When the silver bismuth telluride AgBiTe (C2/c) is calculated with PBEsol, the lowest zone-center optical phonon frequency (negative if imaginary) is 24.92 1/cm.
When the Ta-Nb-Mn compound TaNb₂Mn₃ (I4/mmm) (I4/mmm order with 67% unlike pairs) is calculated with MACE-MPA-0 (machine-learned potential), the bulk elastic modulus is 254 GPa.
When LaSF (P4/nmm) is calculated with r2SCAN+SOC, the computed VBM–CBM gap is 1.75 eV. In experiments on it, the band gap is 2.71 eV (powder, diffuse reflectance).
When the lead cadmium selenide PbCdSe₂ (P3m1) (at 8 GPa) is calculated with r²SCAN, the volume per atom is 28.5 A^3/atom.
We ran HISS on IrGe4 (P3121) and found that its average DOS within approximately ±0.4 eV of the Fermi level is 0.135 states/eV per atom.
We ran rev-vdW-DF2 on the Pd-Cu-Sn compound Pd₂CuSn (P4/mmm) and found that its bulk elastic modulus is 138 GPa.
We ran PET-MAD-S 1.6 (machine-learned potential) on Ga₅AlP₂As₄ (Pmm2) (+5.4% shear strain between [010] and [001]) and found that its ΔE vs. the undeformed cell is 11.59 meV atom⁻¹ and its shearing stress (τ) is 3.096 GPa.
We ran PBEsol on Sr₂AuO₂I (R-3m) (remark: without LO-TO splitting) and found that its highest phonon wavenumber at q = 0 (without LO–TO splitting) is 591 1/cm.
We ran HSE06+BSE on high tridymite (SiO₂) (+1.2% shear strain between [1-100] and [0001]) and found that its E_b^exc of the direct-exciton ground state is 1.378 eV and its n(589 nm) with excitonic effects is 1.496. Measurements on unstrained SiO2 (tridymite, P63/mmc) find a refractive index of 1.47 (high-temperature polymorph). Measurements on unstrained SiO2 (α-quartz, P3121) find an exciton binding energy of 0.6 eV (single crystal, approximate, absorption edge minus first exciton peak).
When Ge6S2SeTe3 (Pmmm) is calculated with PBEsol, the computed VBM–CBM gap is 0.00 eV.
We ran r²SCAN on the Pt-Cd compound PtCd₈ (I4/mmm) and found that its average DOS within approximately ±0.2 eV of the Fermi level is 0.328 states/eV per atom.
When TaMoSi2C4 (P3m1) (P3m1 order with 40% unlike pairs) is calculated with OFR2, the average DOS within approximately ±0.4 eV of the Fermi level is 0.438 states/eV per atom.
When Sc₂SbSe (Pmmn) is calculated with optB88-vdW, the heat of formation is -1.34 eV/atom.
When the Sc-Ti-Ag compound ScTiAg₄ (P4/mmm) (on the lattice of ScTiCu4) is calculated with PBEsol+DMFT, the largest long-lived d-shell local moment in the paramagnetic state is 0.422 μB, the maximum instantaneous local moment of a d shell is 1.716 μB and the m*/m_band is 1.455.
When LiAgB₂S₄ (I-4) is calculated with RPA@r2SCAN, the heat of formation is -0.73 eV/atom.
When the ytterbium scandium rhodium telluride YbScRh₂Te₂ (P-4m2) (+0.5% biaxial strain in the (001) plane) is calculated with r2SCAN-L, the average DOS within approximately ±0.2 eV of the Fermi level is 0.580 states/eV per atom, the ΔE vs. the undeformed cell is 0.463 meV atom⁻¹ and the avg. in-plane stress (+ = tension) is 0.819 GPa.
We ran HSE06 on FeRh3Ni3 (I4mm) (remark: doubtful: the cell isn't fully relaxed) and found that its volume per atom is 12.8 A^3/atom.
When the tantalum tungsten nitride Ta₂W₃N₅ (Amm2) is calculated with PET-OMat-S (machine-learned potential), the heat of formation is -0.61 eV/atom.
When Pd8Sn2Bi (C2/m) is calculated with HISS, the average DOS within approximately ±0.4 eV of the Fermi level is 0.299 states/eV per atom.
When ordered Hf₀.₅Zr₀.₂₅Ti₀.₂₅N (C2/m) (+3% biaxial strain in the (100) plane) is calculated with r²SCAN, the average DOS within approximately ±0.2 eV of the Fermi level is 0.373 states/eV per atom and the avg. in-plane stress (+ = tension) is 14.18 GPa.
We ran r2SCAN+D3(BJ) on C₄H₆I₂N₂Zn (Cmcm) (at 8 GPa) and found that its volume per atom is 12.2 A^3/atom. In the lab, C4H6I2N2Zn (Cmcm) at ambient pressure shows a volume of 17.37 Å³/atom (220 K, diffraction).
We ran HSE06 on the Ta-Ni compound TaNi₄ (R-3m) and found that its computed VBM–CBM gap is 0.00 eV.
When Al2CuInO5 (P3m1) (on the lattice of Sc2CuInO5) is calculated with HSE06 (remark: doubtful: the k-mesh, or the interpolation on it, may be too coarse), the largest local magnetic moment (spin contribution) is 0.045 μB.
When Se (C2/c) (at 2 GPa) is calculated with PBEsol+D3 (remark: doubtful: the gap is so narrow that the bands may be inverted), the m_e* is 0.15 m_e.